Calculated properties

Crystal, Space group, System, Method, Remark, Result, lab value
monoclinic Ti2VCN2, No. 12, (100) plane strained biaxially by -1.5%, DFT-PBEsol, -, longest Ti–X distance (X = first-shell neighbor) 2.103 angstrom; relative change in the (100) interplanar spacing 1.001 %, -
CPH6F, -, sheet, PW91, doubtful, electron effective mass m* 0.75 mₑ, -
Ge5SiN8, F-43m, -, PET-MAD-S 1.6 (machine-learned potential), without LO-TO splitting, ω_max(Γ) 879 cm-1, -
rhombohedral ordered In0.5Al1.5O3, No. 146, (0001) plane strained biaxially by +0.8%, MACE-MPA-0 (machine-learned potential), -, atomic volume 9.8 A^3/atom, -
HfTaN2, P4/nmm, -, DFT-PBEsol, -, computed bandgap energy 0.00 eV, -
trigonal ordered W0.375Mo0.625N, No. 164, (0001) plane strained biaxially by -1%, DFT-r2SCAN, -, atomic volume 9.9 A^3/atom, -
ZrTiSiGe, Pmmm, -, PET-OMAD-S (machine-learned potential), -, lowest zone-center optical phonon frequency (negative if imaginary) 79.40 cm-1, -
zinc-blende cadmium sulfide, -, -, PBE+D3, -, atomic volume 25.0 A^3/atom, volume 24.81 Å³/atom (diffraction)